According to DFT (PBEsol), the (11-20) Ti2Co3Al3 surface in R3m (d_slab = 4.1 Å) has a net spin moment of 0.50 μB/atom.

According to rev-vdW-DF2, an isolated sheet of PtPdS4 in P2/m (2-layer-thick film) has an energy of cleavage of 0.45 J/m².

According to PBE+D3(BJ), GaAlO3 in R3c has a calculated band gap of 3.97 eV. Experimentally, GaAlO3 (alloy, R-3c) has a band gap of 6.45 eV (film, XPS energy-loss onset).

At the PBE+U level, niobium substituting for zirconium in ZrSeF2 in P4/mmm (1/8 substitution) shows a net spin magnetisation per cell of 1 μB and a largest local magnetic moment (spin contribution) of 0.819 μB.

According to MACE-MPA-0 (machine-learned potential), the (010) tantalum pentoxide surface in Cmmm (d_slab = 13.0 Å) has a surface energy σ of 0.69 J/m².

At the WC level, Zr2CN in Pm shows a near-Fermi-level density of states (DOS, window half-width ≈ 0.4 eV) of 0.358 states/eV per atom.

At the DFT (PBEsol) level, tin substituting for aluminum in Zr5Al2C3 in R-3m (x_Sn = 25%) shows an a-axis lattice constant of 3.313 Å, a unit-cell parameter c of 51.47 Å, a mean dopant-site bond length (CN = 12) of 3.201 Å and a per-atom volume change ΔV/V0 of 0.707 %.

According to DFT (PBEsol), a neutral Ni vacancy (14-fold site) in Ni6TlAlN2 in P4/mmm (40-atom cell) has an average outward displacement of the defect's nearest neighbors of -0.024 Å and a largest displacement magnitude among host-lattice atoms of 0.049 Å.

At the DFT (PBE) level, the (001) B20 chromium monosilicide surface (d_slab = 4.5 Å) (remark: doubtful: it includes the strain energy of another functional's geometry) shows a surface energy σ of 1.97 J/m².

At the DFT (PBEsol) level, oxygen substituting for nitrogen (site 4 of 4) in alpha-silicon nitride (1/16 substitution) shows an a-axis lattice constant of 7.801 Å, a unit-cell parameter c of 5.636 Å, a mean dopant-site bond length (CN = 3) of 1.804 Å and a per-atom volume change ΔV/V0 of 0.711 %.

According to DFT (PBE), iron substituting for nickel in C16 Zr2Ni (1/8 substitution) has a near-Fermi-level density of states (DOS, window half-width ≈ 0.4 eV) of 1.203 states/eV per atom.

According to DFT (r2SCAN), the neutral sulfur vacancy (site 8 of 8) in CdZn7S8 in P3m1 (vs. pure elements, 48 atoms/cell) has an E_form of 3.67 eV.

At the PBE+D3(BJ) level, an isolated sheet of WSSe in Pm (2-layer-thick film) shows a mean nearest-neighbour (NN) spacing of 2.452 Å, an out-of-plane distance between the outermost atoms of 9.640 Å and a mean interlayer d-spacing of 6.331 Å.

According to PBE+D3(BJ), the neutral molybdenum vacancy (site 1 of 2) in WMo3S8 in P-6m2 (vs. pure elements, 48 atoms/cell) has an E_form of 6.94 eV.

At the DFT (PBEsol) level, Sc3GaO6 in R3 shows an average volume per atom of 11.1 Å3/atom.

According to DFT (r2SCAN), Mg2CdHg3Te6 in C2 has an average volume per atom of 34.9 Å3/atom.

At the DFT (r2SCAN) level, boron substituting for tin (next to 1 C) in Sn2CGe in Cm (1/18 substitution) shows a ΔE_sub of 0.29 eV.

At the MACE-MPA-0 (machine-learned potential) level, bismuth chromite in R32 shows a bulk modulus K of 145 GPa.

According to DFT (LDA), Y2Ti2GeSi in P4mm has a near-Fermi-level density of states (DOS, window half-width ≈ 0.4 eV) of 1.067 states/eV per atom.

At the DFT (r2SCAN) level, phosphorus substituting for carbon (site 3 of 5) in Ti2NbTa2C5 in R3m (x_P = 5%) shows an a-axis lattice constant of 3.152 Å, a unit-cell parameter c of 38.55 Å, a mean dopant-site bond length (CN = 6) of 2.402 Å and a per-atom volume change ΔV/V0 of 2.361 %.

According to revPBE, the (110) B2 CoFe surface (d_slab = 10.0 Å) has a near-Fermi-level density of states (DOS, window half-width ≈ 0.2 eV) of 0.615 states/eV per atom, a spin polarisation near the Fermi level of -45.20 % and a largest local magnetic moment (spin contribution) of 2.911 μB.

According to r2SCAN+rVV10, a neutral Ti vacancy in Pb2HfTiO6 in P4mm (40-atom cell) has a net spin magnetisation per cell of 2 μB and a largest local magnetic moment (spin contribution) of 0.586 μB.

According to PET-MAD-S 1.6 (machine-learned potential), the (10-10) surface of Mg2Pb in P-3m1 (14.7 Å film) has a surface energy σ of 0.48 J/m².

At the DFT (LDA) level, Pb2Ge2S3Te3 in Cm shows an average volume per atom of 25.0 Å3/atom.

According to DFT (PBEsol), the (001) surface plane of villiaumite (sodium fluoride) (d_slab = 9.3 Å) has a surface energy σ of 0.29 J/m².

According to DFT (LDA), a neutral Ga vacancy in YIn2GaN4 in Cm (32-atom cell, from the pure elements) (remark: doubtful: it includes the strain energy of another functional's geometry) has an E_form of 7.24 eV.

At the DFT (PBEsol) level, a neutral Al vacancy in Ga3AlAs4 in I222 (under +0.5% of biaxial strain in the (100) plane, 32-atom cell, from the pure elements) (remark: doubtful) shows an E_form of 3.50 eV.

At the DFT (PBE) level, the (11-20) PbSnTe2 surface in R-3m (d_slab = 6.8 Å) shows a calculated band gap of 0.00 eV.

At the hybrid DFT (HSE06) level, the (100) In5P3As2 surface in I-4m2 (d_slab = 8.4 Å) shows a calculated minimum direct band gap of 1.798 eV. Experimentally, In5P3As2 (alloy, F-43m) has a band gap of 0.93 eV (film, 4 K, photoluminescence).

According to DFT (PBEsol), the (100) CaSrO4 surface in I422 (d_slab = 4.9 Å) has a surface energy σ of 1.01 J/m².

At the PW91 level, the (111) L12 MnPt3 surface (d_slab = 6.7 Å) shows a work function of 5.27 eV.

At the DFT (r2SCAN) level, the (110) calcium hexaboride surface in Pm-3m (d_slab = 11.7 Å) shows a mean nearest-neighbour (NN) spacing of 1.854 Å, a film thickness (nucleus to nucleus) of 10.49 Å and a closest atom–atom distance of 1.636 Å.